First-principles data

[DFT (r2SCAN)] triclinic KCu4(PO4)3 [P-1]: maximum local magnetic moment = 0.71 μ_B, spontaneous magnetization = 0.00 T, magnetic energy difference ΔE = E_other − E_FM (lowest-energy other order) = -10 meV per magnetic atom
[DFT (r2SCAN)] hexagonal ordered Ba0.5Sr0.5FeO3 [P63mc]: maximum local magnetic moment = 3.58 μ_B, spontaneous magnetization = 0.00 T, magnetic energy difference ΔE = E_other − E_FM (lowest-energy other order) = -41 meV per magnetic atom
[r2SCAN+U] rhombohedral Co3PtO6 [R3]: maximum local magnetic moment = 2.43 μ_B, spontaneous magnetization = 0.59 T, unsigned degree of spin polarisation at E_F = 100 %, magnetic energy difference ΔE = E_other − E_FM (lowest-energy other order) = 35 meV per magnetic atom
[r2SCAN+U+rVV10] CuMoCl4 [Cmcm]: maximum local magnetic moment = 2.13 μ_B, spontaneous magnetization = 0.00 T, magnetic energy difference ΔE = E_other − E_FM (lowest-energy other order) = -5 meV per magnetic atom
[DFT (r2SCAN)] cubic Fe3PdN [Pm-3m]: maximum local magnetic moment = 2.70 μ_B, spontaneous magnetization = 1.80 T, unsigned degree of spin polarisation at E_F = 80 %, magnetic energy difference ΔE = E_other − E_FM (lowest-energy other order) = 115 meV per magnetic atom
[DFT (r2SCAN)] triclinic Cr3VS4 [P-1]: maximum local magnetic moment = 3.33 μ_B, spontaneous magnetization = 0.00 T, magnetic energy difference ΔE = E_other − E_FM (lowest-energy other order) = -160 meV per magnetic atom
[DFT (r2SCAN)] cubic MnRh2S4 [Fd-3m]: maximum local magnetic moment = 4.04 μ_B, spontaneous magnetization = 0.00 T, magnetic energy difference ΔE = E_other − E_FM (lowest-energy other order) = -65.6 meV per magnetic atom
[DFT-PBE] tetragonal Ce2RhIn8 [P4/mmm]: maximum local magnetic moment = 0.78 μ_B, spontaneous magnetization = 0.08 T, unsigned degree of spin polarisation at E_F = 59 %, magnetic energy difference ΔE = E_other − E_FM (lowest-energy other order) = 0.0 meV per magnetic atom [measured: ordered moment = 0.55 μB (for Ce, by neutron scattering)]
[r2SCAN+rVV10] hexagonal Y2Ni2I [P63/mmc] (remark: the magnetic order is undecided): maximum local magnetic moment = 0.11 μ_B, spontaneous magnetization = 0.02 T, unsigned degree of spin polarisation at E_F = 28 %, magnetic energy difference ΔE = E_other − E_FM (lowest-energy other order) = 0.0 meV per magnetic atom
[DFT (r2SCAN)] monoclinic CrTh2VS6 [P21/c]: maximum local magnetic moment = 3.22 μ_B, spontaneous magnetization = 0.00 T, magnetic energy difference ΔE = E_other − E_FM (lowest-energy other order) = -13 meV per magnetic atom
[DFT (r2SCAN)] Cu2(AsO4)Cl [P21/m] (remark: the magnetic order is undecided): maximum local magnetic moment = 0.67 μ_B, spontaneous magnetization = 0.00 T
[r2SCAN+U] wolframite-type manganese(II) molybdate: maximum local magnetic moment = 4.11 μ_B, spontaneous magnetization = 0.00 T, magnetic energy difference ΔE = E_other − E_FM (lowest-energy other order) = -6.5 meV per magnetic atom
[r2SCAN+rVV10] orthorhombic Co(NH2)2 [Ibam]: maximum local magnetic moment = 2.21 μ_B, spontaneous magnetization = 0.00 T, magnetic energy difference ΔE = E_other − E_FM (lowest-energy other order) = -145 meV per magnetic atom
[DFT-PBE] orthorhombic Eu2Ge [Pnma]: maximum local magnetic moment = 6.84 μ_B, spontaneous magnetization = 1.82 T, unsigned degree of spin polarisation at E_F = 99 %, magnetic energy difference ΔE = E_other − E_FM (lowest-energy other order) = 23 meV per magnetic atom
[DFT (r2SCAN)] rhombohedral LiCr4O2N3 [R-3m]: maximum local magnetic moment = 2.37 μ_B, spontaneous magnetization = 0.00 T, magnetic energy difference ΔE = E_other − E_FM (lowest-energy other order) = -205 meV per magnetic atom
[r2SCAN+rVV10] monoclinic KFeF4 (potassium tetrafluoroferrate(III)) [P21/c]: maximum local magnetic moment = 3.94 μ_B, spontaneous magnetization = 0.00 T, magnetic energy difference ΔE = E_other − E_FM (lowest-energy other order) = -97 meV per magnetic atom